{"formula": "delafossite PdCoO2", "sg": "R-3m", "xc": "DFT (PBEsol)", "remark": "without LO-TO splitting", "ω_max(Γ) [cm^-1]": 691, "measured": "highest zone-centre phonon = 730 cm⁻¹ (delafossite, single crystal)"}